GaAlS2Se (Cm), neutral Ga-on-Al antisite, 30-atom cell, from the pure elements
functional: TM
remark: doubtful: it includes the strain energy of another functional's geometry
formation energy: 0.79 eV

Al2O3 (P21/c), (010) surface, 18.0 Å film
functional: WC
remark: doubtful: it includes the strain energy of another functional's geometry
surface energy: 1.61 J/m²
experiment: Al2O3 (phase not stated): mean surface energy 0.905 J/m² (polycrystal)

Ti2Co (I4/mcm), neutral V_Ti, supercell of 24 atoms
functional: DFT-PBEsol
density of states within about 0.4 eV of the Fermi level: 1.320 states/eV per atom

Ta4SnC2P (P-6m2)
functional: DFT-PBEsol
remark: without LO-TO splitting
highest zone-center phonon frequency: 664 cm⁻¹

Ta3W5 (Im-3m)
functional: RPA@r²SCAN
energy of mixing from W and Ta in the Im-3m structure: -93.72 meV/atom

PtAgO2 (C2/m), Ir_Pt, on 1 of 6 sublattice sites
functional: DFT-PBEsol
remark: doubtful
net spin moment of the cell: 0.257 μB
largest spin moment on one atom: 0.091 μB

RbPb2Br5 (I4/mcm), neutral V_Rb, supercell of 32 atoms
functional: DFT-HSE06
calculated widest gap near the Fermi level: 3.853 eV
calculated gap between filled and empty levels: 0.000 eV
experiment: undoped RbPb2Br5 (tetragonal (NH4)Pb2Br5 type, I4/mcm): optical gap 3.36 eV (powder, 300 K, diffuse reflectance UV-Vis)

cubic NaO3Cl
functional: DFT-r2SCAN
lattice constant a: 6.539 Å
experiment: a = 6.55 Å (NaClO3 type)

La3B4 (Immm), (100) surface, 7.9 Å film
functional: HISS
calculated band gap: 0.00 eV

ScTl5S4 (C2/m), 2D sheet, 1-layer
functional: r²SCAN+rVV10
hole mass (harmonic mean over directions): 0.288 m_e

BiSbTe3 (R3m), 2D sheet, 1-layer
functional: rev-vdW-DF2
formation energy: -0.10 eV per atom

Nb2WS5Se (Cm), 2D sheet, 1-layer
functional: rVV10
remark: doubtful
work function: 6.07 eV

Nb2Cu3Al (P6_3/mmc), (10-10) surface plane, 12.8 Å thick
functional: PET-OMat-S (machine-learned potential)
surface energy: 1.96 J/m²

WZ indium phosphide, Re_In, on 1 of 18 sublattice sites
functional: M05-2X
remark: doubtful: the step to a band edge, which was taken from another method's bands, may not hold here
calculated widest gap near the Fermi level: 3.535 eV
calculated gap between filled and empty levels: 3.535 eV
experiment: InP (P63mc): band gap 1.42 eV (nanostructure, 300 K, photoluminescence)

Yb5Cu2Cd (I4/mcm), neutral Cd-on-Yb antisite (14-fold site), 32-atom cell, from the pure elements
functional: N12
remark: doubtful: it includes the strain energy of another functional's geometry
formation energy: -0.21 eV

Gd5Se2O10Br3 (C2/m), Sb_Se, on 1 of 4 sublattice sites
functional: HISS
calculated widest gap near the Fermi level: 3.599 eV
calculated gap between filled and empty levels: 1.448 eV
net spin moment of the cell: 71 μB
largest spin moment on one atom: 6.934 μB

V2Rh3 (Immm), (010) surface plane, 7.1 Å thick
functional: HISS
remark: doubtful: it includes the strain energy of another functional's geometry
surface energy: 2.82 J/m²

Mg6Y2Zr (P6/mmm), (11-20) surface plane, 8.9 Å thick
functional: DFT-r2SCAN
density of states within about 0.2 eV of the Fermi level: 1.132 states/eV per atom

B3P2As (P3m1)
functional: DFT-PBEsol
formation energy: -0.28 eV per atom

chalcopyrite cadmium tin arsenide, Ga_Sn, on 1 of 8 sublattice sites
functional: PET-OMat-S (machine-learned potential)
substitution energy: -0.12 eV

KLi2Sb, (010) film, about 14 Å thick (on the ordered crystal's own axes), with Na for the outermost Li
functional: GW (G0W0 from PBE)
calculated band gap: 1.34 eV

PtIn6 (P4/mmm), neutral V_Pt, supercell of 28 atoms
functional: DFT-PBEsol
density of states within about 0.4 eV of the Fermi level: 0.469 states/eV per atom

Cd3ZnTe4 (Pm), neutral Cd vacancy (site 1 of 3), 32-atom cell, from the pure elements
functional: PBEsol+D3
remark: doubtful: it includes the strain energy of another functional's geometry
formation energy: 2.44 eV

Y2Pt2Bi (P4/mbm)
functional: DFT-PBEsol
formation energy: -1.08 eV per atom

VCrFeSi (F-43m), neutral Si-on-Cr antisite, 32-atom cell, from the pure elements
functional: MS-B86bl
remark: doubtful: it includes the strain energy of another functional's geometry
formation energy: 0.92 eV

GdLuTi4Ir4 (Cmmm)
functional: DFT-PBEsol
net magnetic moment: 0.75 μB per atom

Ti3Ir2In3 (P-62m)
functional: DFT-r2SCAN
formation energy: -0.62 eV per atom

Be2Si2As3P (Pm)
functional: DFT-HSE06
energy of mixing from BeSiP2 and BeSiAs2 in the Pmn21 structure: 2.456 meV/atom

monoclinic hafnium oxide, Ce_Hf, on 1 of 8 sublattice sites
functional: DFT-r2SCAN
remark: doubtful: two programs disagree under PBEsol
substitution energy: 1.11 eV

Ga3AlPSb3 (Amm2)
functional: DFT-r2SCAN
lattice constant a: 4.216 Å
lattice constant b: 8.456 Å
lattice constant c: 11.94 Å

Sc2CrH6 (Fm-3m), neutral V_H, supercell of 36 atoms
functional: DFT-HSE06
remark: doubtful: the result may have an error that comes from the set-up or the analysis
largest spin moment on one atom: 0.060 μB

TaNbWSi6 (Fmm2)
functional: mBEEF
density of states within about 0.2 eV of the Fermi level: 0.261 states/eV per atom